compound & space group & case & lab value & functional & calculated min. direct gap [eV] \\
\hline
CaHfO2F2 & R3m & -0.8% uniaxial strain along [11-20] & - & DFT (LDA) & 5.597 \\
CdZnSi₂S₆ & R3 & - & - & GLLB-SC & 2.910 \\
cotunnite-type CaH₂ & Pnma & - & - & PBEsol+D3(BJ) & 3.552 \\
Al₂SbBi & P-4m2 & - & - & DFT (LDA) & 0.605 \\
GeSi₅N₈ & R-3m & - & - & PBE0@PBE & 4.455 \\
BaAlSiH & P3m1 & - & - & GW (G0W0 from PBE) & 1.649 \\
HfSnO₄ & R-3m & - & - & GW (G0W0 from PBE) & 3.933 \\
orthorhombic perovskite RbNbO₃ & - & - & - & HSEsol & 4.361 \\
InGa₂Al₃P₆ & Pm & +1.5% biaxial strain in the (010) plane, other dimensions held & - & HSE06@PBE & 2.178 \\
CsPbF₃ & Amm2 & - & - & r2SCAN+D3(BJ) & 3.476 \\
SrSb2O6 & P-31m & on the lattice of CaSb2O6 & - & DFT-PBE & 3.518 \\
hexagonal ZnTe & P6₃mc & - & ZnTe (P63mc): band gap 2.3 eV (nanostructure, micro-photoluminescence of single nanowires at room temperature) & DFT-r2SCAN & 1.888 \\